Simulation summary

| formula | space group | case | functional | remark | volume [Å3/atom] | expt. |
|---|---|---|---|---|---|---|
| PbBeS2 | R-3m | at 1.5 GPa | DFT-r2SCAN | - | 18.4 | - |
| MgZr2Pt9 | P4/mmm | -1% biaxial strain in the (110) plane | HSEsol | - | 15.2 | - |
| ordered ZnSe$_{0.25}$S$_{0.25}$Te$_{0.5}$ | Ama2, no. 40 | - | DFT-r2SCAN | - | 24.6 | - |
| UAgP2 | I4/mmm | - | PET-OMat-S (machine-learned potential) | - | 18.1 | - |
| ZnGa2S2TeSe | P1 | +0.8% uniaxial strain along [001] | DFT-r2SCAN | - | 24.3 | - |
| ScTaS4 | P2/m | - | HSE06+D3(BJ) | - | 19.9 | - |
| Sr$_{2}$NiAu | P6$_{3}$/mmc, no. 194 | - | DFT-HSE06 | - | 33.0 | - |
| Cu2MnF6 | C2/m | - | PET-OMat-S (machine-learned potential) | - | 12.3 | - |
| IrCoRhAl$_{4}$ | Amm2, no. 38 | under biaxial strain of -1% in the (001) plane | BEEF-vdW | - | 14.3 | - |
| CaLaZn | I4mm, no. 107 | - | DFT-r2SCAN | - | 30.7 | - |
| W$_{2}$RuPt$_{9}$ | P4/mmm, no. 123 | - | PET-OMat-S (machine-learned potential) | - | 15.5 | - |
| Ba3NaTa4Ir4 | I4mm | - | DFT-r2SCAN | - | 26.5 | - |
| Cs$_{2}$U$_{2}$O$_{7}$ | C2/m, no. 12 | under biaxial strain of +0.75% in the (001) plane | DFT-r2SCAN | - | 20.0 | - |
| Y2Pd2O5 | P42/m | - | DFT-r2SCAN | - | 12.5 | - |
| Pt4In | Imma | - | HSE03 | - | 16.2 | - |
| SrMnO3 | R-3c | - | MS-B86bl | not the ground state | 11.3 | SrMnO3 (P63/mmc): volume = 11.64 Å³/atom (diffraction) |
| Mo$_{3}$VS$_{8}$ | P$\bar{6}$m2, no. 187 | pressure: 1.5 GPa | rev-vdW-DF2 | - | 17.1 | - |
| C$_{12}$H$_{8}$O$_{2}$S | C2/c, no. 15 | - | rVV10 | - | 10.3 | volume = 10.61 Å³/atom (173 K, diffraction) |
| Ti2Au4Cd3 | P-3m1 | - | DFT-HSE06 | - | 18.1 | - |
| Ge3Si2C | P3m1 | at 8 GPa | DFT-r2SCAN | - | 16.9 | - |
| CdHfO3 | I4/mcm | - | MACE-MPA-0 (machine-learned potential) | - | 13.0 | - |
| D019 Fe$_{3}$Ga | - | under biaxial strain of -1% in the (0001) plane | CHGNet 0.3.0 (machine-learned potential) | - | 11.9 | unstrained Fe3Ga (Pm-3m): volume = 12.67 Å³/atom (diffraction) |
| N | C222$_{1}$, no. 20 | pressure: 2 GPa | rev-vdW-DF2 | - | 16.1 | - |
| Mo2IrNiSi2 | F-43m | at 4 GPa | DFT-r2SCAN | - | 15.1 | - |